Computed values

| Compound | Symmetry | Case | Functional | Remark | Result | experiment |
|---|---|---|---|---|---|---|
| CaBi$_{2}$ZrO$_{6}$ | R3 | - | MVS | - | mean electron mass 0.88 electron masses | - |
| ZnSe | P42/mnm | -1.5% biaxial strain in the (100) plane | GGA-PBEsol | - | calculated band gap 1.40 eV | unstrained ZnSe (cubic, F-43m): band gap = 2.67 eV (300 K) |
| Ag3VO4 | Imm2 | - | GGA-PBEsol | - | energy of formation -0.94 eV per atom | - |
| CuPt-ordered In$_{0.5}$Ga$_{0.5}$Sb | - | - | SevenNet-l3i5 (machine-learned potential) | - | volume 33.3 Å³ per atom | - |
| In$_{7}$P$_{4}$As$_{3}$ | R3m | R3m order with 29% unlike pairs | GGA-PBEsol | - | energy of formation -0.19 eV per atom | - |
| MnBSi | P2$_{1}$/m | - | GGA-PBEsol | - | energy of formation -0.45 eV per atom | - |
| PdPt6 | C2/m | - | PET-OMat-S (machine-learned potential) | - | volume 15.6 Å³ per atom | - |
| Pb2Hg2SeTe3 | Cm | - | MACE-MPA-0 (machine-learned potential) | without LO-TO splitting | top optical phonon 140 cm⁻¹ | - |
| Sc$_{2}$CI$_{2}$ | P-3m1 | -1.5% biaxial strain in the (0001) plane | HSE06+D3 | - | strain normal to the (0001) plane 0.430 % | - |
| lead tetrafluoride | I-43m | - | r²SCAN+D3(BJ) | doubtful: two programs disagree under rev-vdW-DF2 | volume 13.7 Å³ per atom | PbF4 (I4/mmm): volume = 14.48 Å³/atom (diffraction) |
| C$_{18}$H$_{8}$N$_{4}$O$_{2}$ | C2/m | at 4 GPa | HSE06+D3(BJ) | doubtful | mean electron mass 1.51 electron masses | - |
| ordered NiTe$_{0.5}$Se$_{1.5}$ | C2/m | - | DFT-LDA | - | density of states within about 0.4 eV of the Fermi level 0.515 states/eV per atom | - |
| Ti$_{3}$MnS$_{6}$ | R-3 | - | GGA-PBEsol | - | volume 16.2 Å³ per atom | - |
| RuNiCo4 | C2/m | on the lattice of RuIrCo4 | GGA-PBEsol | - | net moment 1.45 μB per atom | - |
| SrNiSb$_{2}$O$_{6}$ | R3 | on the lattice of SrPdSb2O6 | GGA-PBEsol | - | hole mass (harmonic mean over directions) 1.238 m_e; largest spin moment on one atom 1.497 μB | - |
| ZrPo | P6$_{3}$/mmc | +1% uniaxial strain along [1-100] | PET-MAD-S 1.6 (machine-learned potential) | - | lowest optical phonon at the zone centre (negative if imaginary) 95.71 cm⁻¹ | - |